DFT results

We ran rVV10 on C9H8BrNS (P-1) and found that its calculated direct band gap is 1.910 eV. We ran EV93 on ZnCoO2 (Pmmm) and found that its net magnetization is 0.00 μB/atom. We ran DFT-PBEsol on PbZr<sub>4</sub>C<sub>2</sub>Se (P-6m2, no. 187) (remark: without LO-TO splitting) and found that its highest optical phonon frequency at Γ is 567 1/cm. When HfTi3Si2C6 (P3m1) is calculated with DFT-PBEsol, the a-axis lattice constant is 3.276 Å, the c lattice constant is 16.12 Å, the mass per unit volume is 4.991 g cm⁻³, the average nearest-neighbor distance is 1.969 Å, the shortest Si–X distance (X in the first shell) is 1.859 Å and the maximum first-shell Si–neighbour separation r<sub>max</sub> is 1.968 Å. When CAsF₅N₂OS₂ (No. 14) is calculated with vdW-DF, the heat of formation is -1.03 eV atom⁻¹. When C<sub>26</sub>H<sub>12</sub>Cl<sub>4</sub>GaSe<sub>14</sub> (P2<sub>1</sub>/m, no. 11) (on the lattice of C26H12Cl4GaS14) is calculated with HSE06+D3(BJ), the density of states within about 0.4 eV of the Fermi energy is 0.040 states/eV per atom. When Sn<sub>8</sub>GeSi<sub>7</sub> (P-4, no. 81) is calculated with PET-OMat-S (machine-learned potential), the average volume per atom is 27.9 Å³ per atom. We ran PBEsol+SOC on CaMn2Bi2 (P-3m1) (remark: not the ground state) and found that its density of states within about 0.2 eV of the Fermi energy is 1.161 states/eV per atom, its maximum atom-resolved spin moment is 3.867 μ_B and its max. abs. orbital moment on a single atom is 0.078 μ_B. As measured, it has an ordered moment of 3.85 μB (trigonal CaAl2Si2-type, for Mn, neutron diffraction). We ran r²SCAN+rVV10 on W3Pt2Ni (P4/mmm) and found that its density of states within about 0.2 eV of the Fermi energy is 0.653 states/eV per atom. When Pt<sub>3</sub>Pd<sub>3</sub>Cr<sub>2</sub> (Fmmm, no. 69) (spins ferromagnetic) is calculated with N12, the net magnetization is 0.65 μB/atom. When WLiRbO<sub>4</sub> (P6<sub>3</sub>, no. 173) is calculated with AM05, the average volume per atom is 19.0 Å³ per atom. We ran DFT-PBEsol on ZrLiNaF<sub>6</sub> (P312, no. 149) (on the lattice of NaLiTiF6) (remark: doubtful) and found that its electron band mass is 5.22 m0.